Simulation summary

Task: estimate the HSE12 result for a (001)-oriented Au5 Zn2 surface (C2/c, monoclinic) (3.7 Å thick).
Answer: calculated band gap 0.0 eV

Task: estimate the vdW-DF result for the (001) surface of Ni4ZnO5 (Immm) (21.9 Å film) (remark: not the ground state; doubtful: it includes the strain energy of another functional's geometry).
Answer: surface energy 1.3 J/m²

Q: What does PBEsol give for a film, in (11-20) orientation, of Cl6 Cr1 Rb1 V1 (about 9 Å thick, with fluorine in place of the outermost chlorine) (remark: doubtful: the cells may differ in a second way, such as a distortion that only some of them made, so their differences needn't come from the stated change)?
A: The electron affinity (EA) is 4.1 eV.

Q: What does PBEsol give for a neutral vacancy on the Zn sublattice in potassium tetrabromozincate (P2$_1$/m, monoclinic) (supercell size: 28 atoms)?
A: The calculated maximum gap around the Fermi energy is 2.222 eV and the calculated occupied-unoccupied gap is 1.123 eV.

Q: What does r²SCAN give for a (100)-oriented Au6 Cu1 In2 surface (P4$_2$/mnm, tetragonal) (8.8 Å thick)?
A: The mean NN distance is 2.681 Å, the film thickness (nucleus to nucleus) is 7.882 Å and the minimum interatomic distance is 2.547 Å.

Task: estimate the optPBE-vdW result for CeSI (Pbca).
Answer: highest spin moment of any atom 0.963 μ_B

Q: What does r²SCAN give for Cr2 Fe1 (Fmmm, orthorhombic)?
A: The DOS near E$_F$ (about ±0.4 eV) is 0.729 states/eV per atom, the spin polarization ratio near the Fermi energy is 18.18 % and the highest spin moment of any atom is 2.477 μ_B.

Q: What does LDA give for Pd incorporated on the Cu sublattice (5-fold site) in Cu2 La1 Sb1 Sn1 (Cmme, orthorhombic) (1 of 12 replaced) (remark: doubtful: it includes the strain energy of another functional's geometry)?
A: The substitution energy is -1.0 eV.

Task: estimate the B1WC result for α-quartz silica.
Answer: calculated maximum gap around the Fermi energy 7.459 eV and calculated occupied-unoccupied gap 7.459 eV
As measured, it has a band gap of 9.0 eV (quartz, approximate).

Q: What does MACE-MPA-0 (machine-learned potential) give for Ir6 Nb1 Ti5 (Immm, orthorhombic)?
A: The shear modulus (VRH average) is 96.22 GPa, the Young's modulus (Voigt–Reuss–Hill average) is 254.7 GPa, the Poisson's ratio (Voigt–Reuss–Hill average) is 0.323, the longitudinal wave speed c$_L$ in a polycrystal is 5.208 km/s, the transverse sound velocity v$_t$ of the polycrystalline aggregate is 2.661 km/s and the Debye temperature from elastic constants is 358.9 K.

Task: estimate the HSE06 result for a (100)-oriented Cl1 Hf1 S2 Tl1 surface (P2$_1$/m, monoclinic) (16.0 Å thick).
Answer: mean NN distance 2.614 Å, film thickness (nucleus to nucleus) 14.17 Å and minimum interatomic distance 2.429 Å

Task: estimate the PBEsol result for O incorporated on the F sublattice in calcium fluoride (Fm-3m, cubic) (12.5% O substitution).
Answer: total spin moment m$_s$ of the cell 1 μ_B and highest spin moment of any atom 0.820 μ_B

Q: What does r2SCAN+SOC give for a (100)-oriented Ir1 La1 P1 Rh1 Sn1 surface (P4/nmm, tetragonal) (4.1 Å thick)?
A: The work function Φ is 4.0 eV.

Task: estimate the LDA result for Fe3 Ga2 Ge4 (Cmcm, orthorhombic) (remark: doubtful: the result may owe much to the strain of another method's geometry).
Answer: magnetic moment 0.1 Bohr magnetons per atom

Q: What does PET-OMAD-S (machine-learned potential) give for Al incorporated on the Nb sublattice in Ir3 Nb1 (Pm-3m, cubic) (1 of 8 replaced)?
A: The substitution energy is 0.4 eV.

Q: What does r²SCAN give for Bi1 Hf1 Zr1 (I4mm, tetragonal)?
A: The calculated band gap is 0.0 eV.

Task: estimate the MACE-MPA-0 (machine-learned potential) result for Ba1 Ir1 O6 Pd1 (P312, trigonal).
Answer: elastic tensor component C$_{44}$ 25.97 GPa, Poisson's ratio (Voigt–Reuss–Hill average) 0.354, longitudinal wave speed c$_L$ in a polycrystal 4.423 km/s, transverse sound velocity v$_t$ of the polycrystalline aggregate 2.103 km/s and Debye temperature from elastic constants 280.5 K

Q: What does BEEF-vdW give for Ag3 O1 (P-31m, trigonal)?
A: The volume is 16 Å^3/atom.
In experiments on Ag3 O1 (P-31m), the volume is 15.16 Å³/atom (diffraction).

Q: What does TASK give for a neutral S vacancy (4-fold site) in Fe2TlS3 (Cmcm) (24-atom cell)?
A: The DOS near E$_F$ (about ±0.4 eV) is 0.436 states/eV per atom, the spin polarization ratio near the Fermi energy is 2.82 % and the highest spin moment of any atom is 3.391 μ_B.

Q: What does r²SCAN give for Be incorporated on the Si sublattice in ditantalum silicide (I4/mcm, tetragonal) (6.25% Be substitution)?
A: The a-axis lattice constant is 6.165 Å, the lattice parameter c is 5.031 Å, the average distance from the dopant site to its 10 nearest neighbors is 2.565 Å and the change in average atomic volume is -0.484 %.

Task: estimate the HLE17 result for beryllium hydride (I-42d, tetragonal).
Answer: calculated maximum gap around the Fermi energy 6.737 eV and calculated occupied-unoccupied gap 6.737 eV

Q: What does mBEEF give for As1 B4 Bi1 P1 Sb1 (Pm, monoclinic) (remark: doubtful)?
A: The effective mass of electrons is 0.32 m_0.

Q: What does r2SCAN+D4 give for Al2 Cu5 Si1 (I4/mmm, tetragonal)?
A: The ΔH$_f$ is -0.1 eV atom⁻¹.

Q: What does DD-r2SCANH give for K3 Nb1 Se1 Te3 (R3m, rhombohedral)?
A: The calculated maximum gap around the Fermi energy is 2.220 eV and the calculated occupied-unoccupied gap is 2.220 eV.

Task: estimate the HSE06 result for a (100)-oriented Ba1 Bi2 Mn2 surface (I4/mmm, tetragonal) (9.1 Å thick) (remark: not the ground state).
Answer: DOS near E$_F$ (about ±0.2 eV) 0.296 states/eV per atom, spin polarization ratio near the Fermi energy -40.24 % and highest spin moment of any atom 4.480 μ_B

Q: What does HSE06 give for Mg5 Mn1 Pt6 (Immm, orthorhombic)?
A: The magnetic moment is 0.4 Bohr magnetons per atom.

Q: What does r²SCAN give for neutral interstitial Ar in Al1 Ba1 Ir1 O6 (P312, trigonal) (supercell size: 54 atoms)?
A: The displacement d$_{max}$ of the most displaced host atom is 0.406 Å.

Q: What does PBEsol give for Cr1 Mo8 W2 (C2/m, monoclinic)?
A: The volume is 15 Å^3/atom.

Task: estimate the SCAN result for strontium thiogallate (I422, tetragonal).
Answer: ΔH$_f$ -1.4 eV atom⁻¹

Task: estimate the PBEsol result for Hf1 Mo1 Zn1 Zr1 (P4mm, tetragonal).
Answer: DOS near E$_F$ (about ±0.4 eV) 0.835 states/eV per atom

Q: What does HSE12 give for Ga1 Ru1 V1 (I4mm, tetragonal)?
A: The DOS near E$_F$ (about ±0.4 eV) is 0.297 states/eV per atom.

Q: What does TPSS give for Lu incorporated on the Y sublattice in tetragonal yttrium disilicide (1 of 10 replaced) (remark: doubtful: it includes the strain energy of another functional's geometry)?
A: The substitution energy is 0.2 eV.